When AgAu in Pm-3m is calculated with WC (remark: doubtful), the mean Fermi velocity is 11.48 10⁵ m/s.

When GdPd3 in Pm-3m is calculated with DFT-PBEsol, the mean Fermi velocity is 4.672 10⁵ m/s and the largest spin moment on one atom is 6.805 μB.

When 1T-PtTe2 (-1% (10-10) biaxial strain) is calculated with rev-vdW-DF2 (remark: doubtful), the mean Fermi velocity is 5.138 10⁵ m/s.

When Li2ScTa in Pmm2 is calculated with DFT (LDA), the mean Fermi velocity is 3.335 10⁵ m/s.

We ran DFT-r2SCAN on CuZr in Pm-3m (-2% biaxial strain in the (111) plane) and found that its mean Fermi velocity is 3.010 10⁵ m/s.

When CrHfN2 in P-6m2 is calculated with DFT-PBEsol, the mean Fermi velocity is 1.609 10⁵ m/s.

We ran RPBE on MnSb in P63/mmc (remark: doubtful) and found that its mean Fermi velocity is 4.615 10⁵ m/s.

When MnTe in P63/mmc (+4.5% shear strain between [11-20] and [0001]) is calculated with DFT-PBEsol, the mean Fermi velocity is 3.446 10⁵ m/s, the largest spin moment on one atom is 3.738 μB, the energy relative to the unstrained cell is 4.333 meV/atom and the shear stress is 1.466 GPa. Measurements on unstrained MnTe (hexagonal NiAs type, P63/mmc) find an ordered moment of 4.8 μB (for Mn, neutron diffraction).